Simulation summary

We ran HSE06 hybrid DFT on BiMg2InO6 (R3) and found that its volume is 12 Å³/atom.
When In₂MgCl₄ (Fd-3m) is calculated with r2SCAN meta-GGA, the volume is 32 Å³/atom.
We ran GGA-PBEsol on InAuTi₆ (Pm-3) and found that its volume is 17 Å³/atom.
When Zn₃Ni₃Li₄ (P4/mmm) is calculated with r2SCAN meta-GGA, the volume is 13 Å³/atom.
When AlPdLi₂ (F-43m) is calculated with r2SCAN meta-GGA, the volume is 14 Å³/atom. When it is measured, the volume is 13.72 Å³/atom (diffraction).
We ran r2SCAN meta-GGA on NaLiUO4 (Pnma) and found that its volume is 13 Å³/atom.
When BaMg4Ge3 (P4/mmm) is calculated with r2SCAN meta-GGA, the volume is 23 Å³/atom.
When Ba₃Ti₃O₁₂B₂ (P31m) (spin polarization neglected) is calculated with r2SCAN meta-GGA, the volume is 13 Å³/atom. When Ba3Ti3O12B2 (P-62m) is measured, the volume is 13.03 Å³/atom (diffraction).
We ran r2SCAN meta-GGA on ReTi₂ (I4/mmm) and found that its volume is 16 Å³/atom.
When NaK₂H₃ (P-3m1) is calculated with r²SCAN+rVV10, the volume is 19 Å³/atom.
We ran r²SCAN+rVV10 on calcium tungstate (CaWO₄) (P2/c) and found that its volume is 12 Å³/atom. In experiments on CaWO4 (I41/a), the volume is 13.03 Å³/atom (diffraction).
When Ti2W5Tc (P4/mmm) is calculated with r2SCAN meta-GGA, the volume is 16 Å³/atom.
When Nb3Ru (P4/mmm) is calculated with r2SCAN meta-GGA, the volume is 17 Å³/atom.
We ran vdW-DF-cx on KBa2Se2Cl (P3m1) and found that its volume is 35 Å³/atom.
When YbLa₂ (I4/mmm) is calculated with r2SCAN meta-GGA, the volume is 37 Å³/atom.
We ran r2SCAN meta-GGA on KCaRhH6 (F-43m) and found that its volume is 12 Å³/atom.
We ran r2SCAN meta-GGA on ordered Na₀.₅Li₀.₅Pd (Imm2) and found that its volume is 15 Å³/atom.
When CuCs₂Sb (Cmcm) is calculated with HSE06 hybrid DFT, the volume is 41 Å³/atom.
When NH₃F (R-3m) is calculated with rev-vdW-DF2, the volume is 8 Å³/atom.
We ran r2SCAN meta-GGA on rock-salt cadmium sulfide (Fm-3m) and found that its volume is 20 Å³/atom. Measurements on CdS (F-43m) find a volume of 24.81 Å³/atom (diffraction).
We ran r2SCAN meta-GGA on CaSnP2Se6 (Pc) and found that its volume is 26 Å³/atom.
We ran r2SCAN meta-GGA on Ru₃NiLi₂Si₂ (R-3m) and found that its volume is 12 Å³/atom.
We ran r2SCAN meta-GGA on Hf(CN2)2 (C2/m) and found that its volume is 13 Å³/atom.
When Li₁₁O₈P (P2) is calculated with r2SCAN meta-GGA, the volume is 9 Å³/atom.
We ran r2SCAN meta-GGA on GePoO4 (P2/c) and found that its volume is 12 Å³/atom.
We ran r2SCAN meta-GGA on Ba2HgP2 (Ibam) and found that its volume is 31 Å³/atom.
When Th₂ScSiN₅ (Imma) is calculated with r2SCAN meta-GGA, the volume is 13 Å³/atom.
We ran r2SCAN meta-GGA on Th2Si(P2O7)3 (P63/m) and found that its volume is 15 Å³/atom.
When LaThPd2Si6 (P4mm) is calculated with r2SCAN meta-GGA, the volume is 18 Å³/atom.
We ran r2SCAN meta-GGA on Au₅K (P6/mmm) and found that its volume is 21 Å³/atom. Experimentally, Au5K (P6/mmm) has a volume of 20.75 Å³/atom (diffraction).
We ran r²SCAN+rVV10 on Ca₂H₂(CN₂) (P-3m1) and found that its volume is 14 Å³/atom.
We ran r2SCAN meta-GGA on WRe3AlB4 (Imm2) and found that its volume is 10 Å³/atom.